Computed values

hexagonal PdNiAs [P-62m, no. 189] by r²SCAN → formation energy -0.3 eV atom⁻¹
Tl2CaGeS4 [I-42m] by GGA-PBEsol (remark: doubtful) → ε(0) 25
zinc-blende mercury sulfide, -1% uniaxial strain parallel to [001] by optPBE-vdW → volume 27 Å3/atom [experiment: unstrained HgS (F-43m): volume 25.05 Å³/atom (diffraction)]
Al4BAs5 [R3m] by TM (remark: doubtful: it includes the strain energy of another functional's geometry) → formation energy -0.2 eV atom⁻¹
monoclinic ZrTi2C [C2/m, no. 12] by PET-MAD-S 1.6 (machine-learned potential) → largest normal-mode wavenumber at the simulation cell's Brillouin-zone center 650.0 1/cm
LuSi [Cmcm], on the lattice of HfSi by MACE-MPA-0 (machine-learned potential) → lowest optical-branch frequency at the BZ center (negative for an imaginary mode) 136.5 1/cm
trigonal In3TeIS [P3m1, no. 156] by GGA-PBEsol → volume 29 Å3/atom
rhombohedral niobium diselenide [R-3m, no. 166] by HSE06+D3(BJ) (remark: without LO-TO splitting) → highest phonon wavenumber at q = 0 (without LO–TO splitting) 340 1/cm